Calculated properties

Calculations on WS2 with 10^20.61 tantalum dopant atoms per cubic centimetre, synthesized at 1100 °C with the anion share set to 0.8 with our DFT code (r²SCAN) yield a log10 of the holes per cm³ of 20.61 and a supersaturation of -0.160 eV.
Calculations on the hexagonal PbCuSc (10-12) surface (space group P63mc, no. 186) with r2SCAN meta-GGA yield an adsorption energy of whole CH4 in r2SCAN of -0.22 eV.
Calculations on GaAs with 40% AlAs, doped with 10^18.3 cm⁻³ Mg, grown at 550 °C with anion share 0.42 with VASP (PBEsol with hybrid band edges) yield a log10 of the holes per cm³ of 17.52, an acceptor level of 0.0353 eV, a log10 of the compensating charge per cm³ of 17.77 and a supersaturation of 0.224 eV.
With r²SCAN+rVV10, we obtain for orthorhombic Ni2La2As (space group Cmcm, no. 63) a net magnetic moment of 0.00 μB/atom.
Experiment gives ThGeTe (tetragonal) a density of 8.97 g/cm³ (powder, X-ray density). With r²SCAN+rVV10, we obtain for ThGeTe (space group I4/mmm) a density of 8.83 g/cm³, a cohesive energy of 5.46 eV/atom and a states at Fermi level of 0.20 per eV per atom.
With a hybrid's calculation of manganese's light (HSE06 ΔSCF on r²SCAN+U's structure, scaled to measurement), we obtain for MgAl2S4 (space group Fd-3m) (ion: Mn2+) an energy of Mn²⁺'s emission of 2.10 eV.
Calculations on the (101) surface of AcIrSi (space group I41md) with r2SCAN meta-GGA yield a surface energy of 1.13 J/m2.
In the lab, SnCa3O (Pm-3m) shows a volume of 22.59 Å³/atom (diffraction). With r2SCAN meta-GGA, we obtain for antiperovskite SnCa3O (space group Pm-3m, no. 221) a volume of 22.4 Å³/atom.
With DFT (PBE), we obtain for the CsCl-type PdCa (111) surface a surface energy of 0.81 J/m2.
With HSE06 hybrid DFT, we obtain for tetragonal Mo2AcCsO8 (space group I-4, no. 82) a theoretical band gap of 4.93 eV.
Calculations on ReTeS (space group F-43m) with r2SCAN meta-GGA yield a formation energy of -0.44 eV/atom.
With our DFT code (PBEsol), we obtain for ZrO2: monoclinic ZrO2 with 1 Cl, 1 Nb and 1 O added, and 1 Zr removed, structure f77653 an energy from the start of 0.01 eV.
With a learned potential, on slabs that it relaxed and DFT didn't, we obtain for trigonal EuLi2S2 (space group P-3m1, no. 164) a mean surface energy of the equilibrium shape, from slabs that a learned potential relaxed and DFT didn't of 0.47 J/m², a share of the equilibrium shape on its main form of face, from slabs that a learned potential relaxed and DFT didn't of 79 %, a flatness of the equilibrium shape, from slabs that a learned potential relaxed and DFT didn't of 1.17, an elongation of the equilibrium shape, from slabs that a learned potential relaxed and DFT didn't of 1 and a sphericity of the equilibrium shape, from slabs that a learned potential relaxed and DFT didn't of 0.84.
With r²SCAN+rVV10, we obtain for the hexagonal PdRe (10-10) surface (space group P-6m2, no. 187) a surface energy of 2.93 J/m2.
Calculations on rhombohedral MgNa2Sb4O12 (space group R-3, no. 148) with r2SCAN meta-GGA yield a formation energy of -1.83 eV/atom.
With DFT (PBE), we obtain for hexagonal NiBa (space group P63/mmc, no. 194) a net magnetic moment of 0.00 μB/atom.
Calculations on Pt3Au/Re(0001) at −1% strain, 200 °C with VASP (RPBE) yield a lowest exchange energy with the second layer of 0.68 eV, a M-CO stretch of atop CO of 430 cm⁻¹, a C-O stretch of atop CO of 2061 cm⁻¹, a desorption temperature of 272 K and a CO coverage of 0.007 ML.
When TaLi3O4 (alloy, Fm-3m) is measured, the band gap is 4.65 eV. With GW (G0W0 from r²SCAN), we obtain for cubic TaLi3O4 (space group I-43m, no. 217) a theoretical band gap of 7.15 eV.
Calculations on Lu2Ni2In (space group Cmmm) with r²SCAN+rVV10 yield a volume of 18.8 Å³/atom.
As measured, InLiSe2 (orthorhombic, Pna21) has a density of 4.47 g/cm³. Calculations on rhombohedral InLiSe2 (space group R-3m, no. 166) with r2SCAN meta-GGA yield a density of 5.35 g/cm³, an energy above competing phases of 65 meV/atom and a cohesive energy of 3.24 eV/atom.
With r2SCAN meta-GGA, we obtain for rhombohedral Rh3PrGe7 (space group R-3c, no. 167) (anion: Ge) an energy of hydrolysis to GeH4 of -1.12 eV per H₂O.
When LuS (Fm-3m) is measured, the formation enthalpy is -416.6 kJ/mol (powder, 298 K, Knudsen effusion mass spectrometry with Gibbs-Duhem integration). With DFT (PBE), we obtain for rock-salt LuS (space group Fm-3m, no. 225) a formation energy of -1.82 eV/atom.
As measured, UN2 (Fm-3m) has a volume of 12.48 Å³/atom (diffraction). Calculations on cubic UN2 (space group Fm-3m, no. 225) (spin-restricted) with r²SCAN+rVV10 yield a volume of 12.1 Å³/atom.
With r2SCAN meta-GGA, we obtain for the tetragonal PbPt5P (111) surface (space group P4/mmm, no. 123) a work function of 4.73 eV.